Computed values

1. CaYAu<sub>2</sub>Ga<sub>4</sub> (space group Amm2, orthorhombic): r²SCAN+SOC density of states within about 0.2 eV of the Fermi level 0.216 states/eV per atom
2. RbSnInBr<sub>5</sub>Cl (space group P1, triclinic): hybrid DFT (HSE06) bulk modulus 9 GPa
3. GaAl<sub>3</sub>P<sub>2</sub>Sb<sub>2</sub> (space group R3m, rhombohedral): DFT (r2SCAN) lattice constant a 4.116 Å, lattice constant c 40.45 Å, density 3.828 g/cm³, mean distance to the nearest neighbour 2.466 Å
4. Hf<sub>2</sub>WIn (space group P4/mmm, tetragonal): DFT (PBEsol) volume 19 Å³ per atom
5. CaGeC (space group P4/nmm): hybrid DFT (HSE06) (remark: doubtful: it includes the strain energy of another functional's geometry) formation energy 0.2 eV per atom
6. Heusler Co2MnSb (space group Fm-3m), at 3 GPa: DFT-LDA (remark: without LO-TO splitting) highest zone-center phonon frequency 251 cm⁻¹
7. AcGaF6 (space group R-3m), at 8 GPa: HSE06+BSE binding energy of the lowest direct exciton 1.220 eV, refractive index at 589 nm with excitons 1.648
8. Cd3HgS4 (space group P-43m): r²SCAN+D3(BJ) computed smallest direct gap 1.089 eV
9. CdZn4S5 (space group R3m), +3.6% shear strain between [0001] and [11-20]: DFT (PBEsol) computed band gap 1.5 eV [measured: CdZn4S5 (alloy, F-43m): band gap 3.25 eV (film, 190 nm, optical absorption)]
10. CoB (space group Pnma), -0.8% biaxial strain in the (001) plane: HISS energy relative to the unstrained cell 1.782 meV/atom, mean in-plane stress, positive in tension -4.990 GPa
11. C<sub>6</sub>N<sub>4</sub> (space group P2<sub>1</sub>/c, monoclinic), at 1 GPa: rVV10 (remark: without LO-TO splitting) highest zone-center phonon frequency 2258 cm⁻¹
12. NiAs-type TiS, under uniaxial strain of -3.6% in the [1-100] direction: vdW-DF2 density of states within about 0.2 eV of the Fermi level 0.709 states/eV per atom, mean Fermi velocity 2.412 10⁵ m/s, energy relative to the unstrained cell 7.283 meV/atom, uniaxial stress, positive in tension -4.596 GPa
13. In6AsSb5 (space group Pmm2): DFT (PBEsol) lowest optical phonon at the zone centre (negative if imaginary) 31.49 cm⁻¹, mean lattice thermal conductivity at 300 K 8.973 W/(m K), mean lattice thermal conductivity at 300 K with a single isotope of each element 9.004 W/(m K)
14. Mg<sub>2</sub>Sc<sub>2</sub>Rh<sub>3</sub> (space group R-3m, rhombohedral): PET-MAD-S 1.6 (machine-learned potential) elastic constant C44 32.68 GPa, Poisson's ratio (Hill average) 0.336, longitudinal speed of sound in a polycrystal 4.950 km/s, transverse speed of sound in a polycrystal 2.462 km/s, elastic Debye temperature 315.2 K
15. MoGe2C3 (space group P3m1): WC density of states within about 0.2 eV of the Fermi level 0.217 states/eV per atom
16. LaAu<sub>4</sub>In<sub>2</sub> (space group I4/mmm, tetragonal): hybrid DFT (HSE06) computed band gap 0.0 eV
17. Ca4TeSBr2 (space group P2/m): PET-OMat-S (machine-learned potential) shear modulus (Hill average) 18.20 GPa, Young's modulus (Hill average) 45.44 GPa, highest zone-centre vibration of the computed cell 251.5 cm⁻¹, Poisson's ratio (Hill average) 0.248, longitudinal speed of sound in a polycrystal 3.916 km/s, transverse speed of sound in a polycrystal 2.266 km/s
18. ordered AlAs<sub>0.6</sub>Sb<sub>0.4</sub> (space group Imm2, orthorhombic): TM volume 25 Å³ per atom
19. Ag<sub>2</sub>SnS<sub>2</sub>Te (space group Cmc2<sub>1</sub>, orthorhombic): DFT (r2SCAN) volume 27 Å³ per atom
20. Hf<sub>2</sub>CO (space group P4/mmm, tetragonal): hybrid DFT (HSE06) computed band gap 0.0 eV
21. MgZn<sub>4</sub>Se<sub>3</sub>Te<sub>2</sub> (space group Cm, monoclinic): DFT (r2SCAN) formation energy -0.8 eV per atom
22. NbIrZn (space group P-6m2, hexagonal): DFT (r2SCAN) formation energy -0.4 eV per atom
23. Ti3Rh (space group Fm-3m): DFT (r2SCAN) (remark: not the ground state) spin polarisation near the Fermi level -55.94 %
24. Ba<sub>2</sub>ZnSi (space group R3m, rhombohedral), same cell size and shape as Ba<sub>2</sub>AuSi: DFT (r2SCAN) (remark: doubtful) resistivity from phonons at 300 K (in the basal plane) 97.05 μΩ cm, resistivity from phonons at 300 K (along c) 183.1 μΩ cm, electron-phonon coupling constant λ 0.411, electrons' mean free path at 300 K 5.622 nm